{"formula": "Ga2AlSb3", "sg": "No. 119", "xc": "GGA-PBEsol", "effective mass of electrons [m_0]": 0.03}
{"formula": "Li2HgI4", "sg": "No. 82", "xc": "revPBE+D3(BJ)", "effective mass of electrons [m_0]": 0.42}
{"formula": "barium hexafluorostannate (BaSnF6)", "sg": "No. 10", "xc": "r²SCAN", "effective mass of electrons [m_0]": 0.68}
{"formula": "GeSi2O6", "sg": "No. 15", "case": "fixed SnSi2O6 cell", "xc": "GGA-PBE", "effective mass of electrons [m_0]": 0.53}
{"formula": "AlIn2Ga3N6", "sg": "No. 8", "case": "+1.5% uniaxial strain parallel to [100]", "xc": "DFT-LDA", "effective mass of electrons [m_0]": 0.14}
{"formula": "InGa3Se2S2", "sg": "P3m1", "xc": "PBE+D3(BJ)", "effective mass of electrons [m_0]": 0.14}
{"formula": "InAlO3", "sg": "No. 155", "case": "(11-20) biaxial strain, ε = -0.75%", "xc": "GGA-PBE", "effective mass of electrons [m_0]": 0.26}
{"formula": "YScInN3", "sg": "Cm", "case": "+1.5% shear strain between [001] and [010]", "xc": "r²SCAN", "effective mass of electrons [m_0]": 0.39}
{"formula": "anduoite (ruthenium diarsenide)", "case": "+0.75% uniaxial strain parallel to [010]", "xc": "GGA-PBEsol", "effective mass of electrons [m_0]": 0.74}
{"formula": "ScInSi2O7", "sg": "C2", "case": "at 6 GPa", "xc": "GGA-PBEsol", "effective mass of electrons [m_0]": 0.52}
{"formula": "cobaltous chloride (CoCl2)", "sg": "No. 164", "case": "fixed CoBr2 cell", "xc": "rVV10", "remark": "doubtful", "effective mass of electrons [m_0]": 5.95}
{"formula": "wurtzite indium monophosphide", "experiment": "InP (P63mc): electron mass = 0.078 m_e (nanostructure, along c, magneto-photoluminescence up to 29 T)", "xc": "PBE+D3", "effective mass of electrons [m_0]": 0.06}
{"formula": "SnSi2N4", "sg": "No. 74", "xc": "r²SCAN", "effective mass of electrons [m_0]": 0.37}
{"formula": "MgCdGa4O8", "sg": "No. 216", "case": "+2% uniaxial strain parallel to [110]", "xc": "GGA-PBEsol", "effective mass of electrons [m_0]": 0.24}
{"formula": "Cs4ZrSnI12", "sg": "R-3m", "case": "+0.75% biaxial strain in the (11-20) plane", "xc": "rev-vdW-DF2", "effective mass of electrons [m_0]": 0.45}
{"formula": "Al5P3As2", "sg": "No. 160", "xc": "vdW-DF-C09", "effective mass of electrons [m_0]": 0.33}
{"formula": "SnGe3O8", "sg": "No. 3", "case": "+2% axial strain along [001] at fixed cross-section", "xc": "GGA-PBEsol", "effective mass of electrons [m_0]": 0.18}
{"formula": "Cd2GeSiN4", "sg": "No. 4", "xc": "PBE+D3(BJ)", "effective mass of electrons [m_0]": 0.21}
{"formula": "Cs2PbO3", "sg": "No. 63", "case": "(001) biaxial strain, ε = +2%", "xc": "GGA-PBEsol", "effective mass of electrons [m_0]": 0.44}
{"formula": "Al4PAs2Sb", "sg": "No. 6", "case": "+2.4% uniaxial strain parallel to [001]", "xc": "PBE+D3(BJ)", "effective mass of electrons [m_0]": 0.24}
{"formula": "CdZnS2", "sg": "No. 156", "xc": "DFT-LDA", "effective mass of electrons [m_0]": 0.14}
{"formula": "Cs2YAgF6", "sg": "Fm-3m", "xc": "GGA-PBE", "effective mass of electrons [m_0]": 0.56}
{"formula": "Sr3HfSnO7", "sg": "No. 107", "case": "(001) biaxial strain, ε = +2.25%", "xc": "GGA-PBEsol", "effective mass of electrons [m_0]": 0.44}
{"formula": "LiBa2LaTi4O12", "sg": "No. 139", "xc": "AM05", "effective mass of electrons [m_0]": 0.55}